Computed values

* Ga₃Cu₄Ca₂Si [P-4m2, no. 115]: DFT (r2SCAN) (remark: metallic, and in good metals electrons carry most of the heat) bulk modulus divided by modulus of rigidity 2.53, longitudinal wave speed cL 4.76 km/s, transverse elastic wave velocity vt 2.42 km/s, Debye sound velocity vD 2.72 km/s, T_Debye 314 K, κph,min 0.81 W/m·K
* PtMg₃ [P6₃cm, no. 185]: DFT (r2SCAN) (remark: metallic, and in good metals electrons carry most of the heat) bulk modulus divided by modulus of rigidity 2.69, longitudinal wave speed cL 4.37 km/s, transverse elastic wave velocity vt 2.18 km/s, Debye sound velocity vD 2.44 km/s, T_Debye 274 K, κph,min 0.69 W/m·K
* Ru₅FeV₄ [P4/mmm, no. 123]: DFT (r2SCAN) (remark: metallic, and in good metals electrons carry most of the heat) bulk modulus divided by modulus of rigidity 2.41, longitudinal wave speed cL 6.35 km/s, transverse elastic wave velocity vt 3.29 km/s, Debye sound velocity vD 3.68 km/s, T_Debye 461 K, κph,min 1.3 W/m·K
* YB [Pnma, no. 62]: DFT (r2SCAN) (remark: metallic, and in good metals electrons carry most of the heat) bulk modulus divided by modulus of rigidity 1.64, longitudinal wave speed cL 5.82 km/s, transverse elastic wave velocity vt 3.38 km/s, Debye sound velocity vD 3.75 km/s, T_Debye 424 K, κph,min 1.0 W/m·K
* C₁₃H₉ClO₂ [P-1, no. 2]: r2SCAN+rVV10 bulk modulus divided by modulus of rigidity 2.77, longitudinal wave speed cL 3.40 km/s, transverse elastic wave velocity vt 1.68 km/s, Debye sound velocity vD 1.88 km/s, T_Debye 259 K, κph,min 0.80 W/m·K
* MnCr₃Ti₂ [R-3m, no. 166]: DFT (r2SCAN) (remark: metallic, and in good metals electrons carry most of the heat) bulk modulus divided by modulus of rigidity 2.28, longitudinal wave speed cL 6.81 km/s, transverse elastic wave velocity vt 3.59 km/s, Debye sound velocity vD 4.01 km/s, T_Debye 506 K, κph,min 1.4 W/m·K
* BeAlSiO₅H [P2₁/c, no. 14]: DFT (r2SCAN) bulk modulus divided by modulus of rigidity 1.57, longitudinal wave speed cL 9.72 km/s, transverse elastic wave velocity vt 5.70 km/s, Debye sound velocity vD 6.32 km/s, T_Debye 917 K, κph,min 2.8 W/m·K
* Cu2MgSnSe4 [P-42m]: DFT (r2SCAN) bulk modulus divided by modulus of rigidity 2.63, longitudinal wave speed cL 4.20 km/s, transverse elastic wave velocity vt 2.11 km/s, Debye sound velocity vD 2.37 km/s, T_Debye 244 K, κph,min 0.56 W/m·K
* SnBaS₂ [P2₁/c, no. 14]: r2SCAN+rVV10 bulk modulus divided by modulus of rigidity 1.94, longitudinal wave speed cL 3.49 km/s, transverse elastic wave velocity vt 1.93 km/s, Debye sound velocity vD 2.15 km/s, T_Debye 209 K, κph,min 0.43 W/m·K; vs observed: Debye temperature = 198 K (monoclinic, powder, calorimetric, heat capacity)
* Ir₆LaGe₄ [P-6m2, no. 187]: DFT (r2SCAN) (remark: metallic, and in good metals electrons carry most of the heat) bulk modulus divided by modulus of rigidity 2.34, longitudinal wave speed cL 4.88 km/s, transverse elastic wave velocity vt 2.54 km/s, Debye sound velocity vD 2.85 km/s, T_Debye 336 K, κph,min 0.87 W/m·K
* ZrSr₇Si₆O₂₁ [R-3, no. 148]: DFT (r2SCAN) bulk modulus divided by modulus of rigidity 2.06, longitudinal wave speed cL 6.09 km/s, transverse elastic wave velocity vt 3.31 km/s, Debye sound velocity vD 3.69 km/s, T_Debye 450 K, κph,min 1.2 W/m·K
* Sc₂OSe₂ [C2/m, no. 12]: DFT (r2SCAN) bulk modulus divided by modulus of rigidity 1.80, longitudinal wave speed cL 5.21 km/s, transverse elastic wave velocity vt 2.94 km/s, Debye sound velocity vD 3.27 km/s, T_Debye 357 K, κph,min 0.83 W/m·K
* CsSb₂S₄ [P-1, no. 2]: r2SCAN+rVV10 bulk modulus divided by modulus of rigidity 1.73, longitudinal wave speed cL 3.02 km/s, transverse elastic wave velocity vt 1.72 km/s, Debye sound velocity vD 1.92 km/s, T_Debye 188 K, κph,min 0.39 W/m·K
* BaMnF5 [P212121]: r2SCAN+U bulk modulus divided by modulus of rigidity 2.18, longitudinal wave speed cL 3.99 km/s, transverse elastic wave velocity vt 2.13 km/s, Debye sound velocity vD 2.38 km/s, T_Debye 292 K, κph,min 0.78 W/m·K
* Zn₂GeSiN₄ [I-4, no. 82]: DFT (r2SCAN) bulk modulus divided by modulus of rigidity 1.76, longitudinal wave speed cL 8.00 km/s, transverse elastic wave velocity vt 4.55 km/s, Debye sound velocity vD 5.05 km/s, T_Debye 682 K, κph,min 2.0 W/m·K
* PtSc₆As₂ [P-62m, no. 189]: DFT (r2SCAN) (remark: metallic, and in good metals electrons carry most of the heat) bulk modulus divided by modulus of rigidity 1.90, longitudinal wave speed cL 5.28 km/s, transverse elastic wave velocity vt 2.94 km/s, Debye sound velocity vD 3.27 km/s, T_Debye 356 K, κph,min 0.83 W/m·K
* Rh₄TiLa₂Ge₃ [P-4m2, no. 115]: DFT (r2SCAN) (remark: metallic, and in good metals electrons carry most of the heat) bulk modulus divided by modulus of rigidity 3.17, longitudinal wave speed cL 4.82 km/s, transverse elastic wave velocity vt 2.27 km/s, Debye sound velocity vD 2.55 km/s, T_Debye 287 K, κph,min 0.74 W/m·K
* Ru₄V₃Mg [P4/mmm, no. 123]: DFT (r2SCAN) (remark: metallic, and in good metals electrons carry most of the heat) bulk modulus divided by modulus of rigidity 1.78, longitudinal wave speed cL 6.28 km/s, transverse elastic wave velocity vt 3.56 km/s, Debye sound velocity vD 3.96 km/s, T_Debye 492 K, κph,min 1.3 W/m·K
* Sn₃Y₅Se [P6₃/mcm, no. 193]: DFT (r2SCAN) (remark: metallic, and in good metals electrons carry most of the heat) bulk modulus divided by modulus of rigidity 1.42, longitudinal wave speed cL 4.75 km/s, transverse elastic wave velocity vt 2.87 km/s, Debye sound velocity vD 3.17 km/s, T_Debye 315 K, κph,min 0.65 W/m·K
* Al₅CuY₆ [Cmmm, no. 65]: DFT (r2SCAN) (remark: metallic, and in good metals electrons carry most of the heat) bulk modulus divided by modulus of rigidity 1.95, longitudinal wave speed cL 5.08 km/s, transverse elastic wave velocity vt 2.81 km/s, Debye sound velocity vD 3.13 km/s, T_Debye 327 K, κph,min 0.73 W/m·K
* Al₄PdSc [Cmcm, no. 63]: DFT (r2SCAN) (remark: metallic, and in good metals electrons carry most of the heat) bulk modulus divided by modulus of rigidity 1.97, longitudinal wave speed cL 6.45 km/s, transverse elastic wave velocity vt 3.55 km/s, Debye sound velocity vD 3.96 km/s, T_Debye 456 K, κph,min 1.1 W/m·K
* Fe₉ScY₂ [R-3m, no. 166]: DFT (r2SCAN) (remark: metallic, and in good metals electrons carry most of the heat) bulk modulus divided by modulus of rigidity 2.22, longitudinal wave speed cL 5.26 km/s, transverse elastic wave velocity vt 2.79 km/s, Debye sound velocity vD 3.12 km/s, T_Debye 374 K, κph,min 0.98 W/m·K
* Sr2Bi2O5 [P21/c]: DFT (r2SCAN) bulk modulus divided by modulus of rigidity 1.87, longitudinal wave speed cL 3.71 km/s, transverse elastic wave velocity vt 2.07 km/s, Debye sound velocity vD 2.31 km/s, T_Debye 266 K, κph,min 0.66 W/m·K
* Sn₂Ca₅Te₂ [Cmce, no. 64]: r2SCAN+rVV10 bulk modulus divided by modulus of rigidity 1.49, longitudinal wave speed cL 4.35 km/s, transverse elastic wave velocity vt 2.59 km/s, Debye sound velocity vD 2.87 km/s, T_Debye 274 K, κph,min 0.55 W/m·K